With GGA-PBE, we obtain for monoclinic IMn₂P (Cm) (-3% axial strain in the [100] direction) (remark: doubtful) a hole conductivity effective mass (directional harmonic mean) of 0.470 m₀. With MACE-MPA-0 (machine-learned potential), we obtain for HfTaMoC3 (P-3m1) (P-3m1 order with 33% unlike pairs) a heat of formation of -0.54 eV/atom. Calculations on PbGeO3 (Cm) with LDA yield an average volume per atom of 14.3 Å^3/atom. Experiment gives PbGeO3 (R-3) a volume of 17.08 Å³/atom (293 K, diffraction). Calculations on hexagonal Br₂PPbSc (P-6m2) (at 3 gigapascals) with r²SCAN+rVV10 yield a volume strain εV of -12.37 %. With LDA, we obtain for hexagonal CoGeSi (P-62m) a theoretical Eg of 0.00 eV. Calculations on cubic Co₇Fe₉ (Pm-3m) (-0.8% axial strain in the [110] direction) with GGA-PBE yield a mass per unit volume of 8.286 g/cm^3, an average distance from each atom to its closest neighbor of 2.453 Å, a smallest first-neighbour distance of iron of 2.452 Å, a d_max from Fe to its first coordination shell of 2.468 Å and an average Poisson strain of 0.233 %. Calculations on trigonal AlAsIn₂P₂ (P3m1) (biaxial ε∥ = -1.5%, (0001) plane) with GGA-PBE yield a hole conductivity effective mass (directional harmonic mean) of 0.164 m₀, a strain-induced change in total energy of 5.043 meV per atom and a mean in-plane stress σ∥ (positive = tensile) of -2.144 GPa. With PET-OMat-S+D3(BJ) (machine-learned potential), we obtain for hexagonal Ga₂SSe (P6₃mc) a lowest zone-centre optic mode frequency (negative when imaginary) of 19.82 cm⁻¹. With GGA-PBEsol, we obtain for trigonal HfN₆Ti₂W₃ (P3m1) a mean density of states in a window of roughly ±0.4 eV centred on EF of 0.371 states/eV per atom. Calculations on monoclinic O₄SiSn (P2₁) with GGA-PBE yield a theoretical Eg of 2.56 eV. Calculations on CsKTeCl6 (F-43m) (-2% uniaxial strain along [110]) with GGA-PBE (remark: doubtful) yield an electron effective mass m* of 0.67 m₀. Calculations on tetragonal Al₅CoNi₄ (P4/mmm) with PET-MAD-S 1.6 (machine-learned potential) yield an average volume per atom of 11.6 Å^3/atom. Calculations on hexagonal Be₃Na₂S₄ (P-6m2) (biaxial ε∥ = +2.4%, (0001) plane) with GGA-PBEsol yield a total (electronic + ionic) dielectric constant of 7.0. With GGA-PBE, we obtain for rhombohedral AlGaMg₃O₆ (R3m) (+1.5% axial strain in the [0001] direction) an average volume per atom of 11.3 Å^3/atom. With GGA-PBEsol, we obtain for rhombohedral InN₄Sc₃ (R-3m) (+1.6% axial strain in the [0001] direction) an a-axis length of 3.197 Å, a c of 31.59 Å, a mass per unit volume of 5.445 g/cm^3, an average distance from each atom to its closest neighbor of 2.254 Å, a smallest first-neighbour distance of scandium of 2.234 Å and a d_max from Sc to its first coordination shell of 2.263 Å. With GGA-PBE, we obtain for wurtzite CdTe (P6₃mc) a theoretical Eg of 0.61 eV. In experiments on CdTe (P63mc), the band gap is 1.47 eV (film, UV-Vis absorption).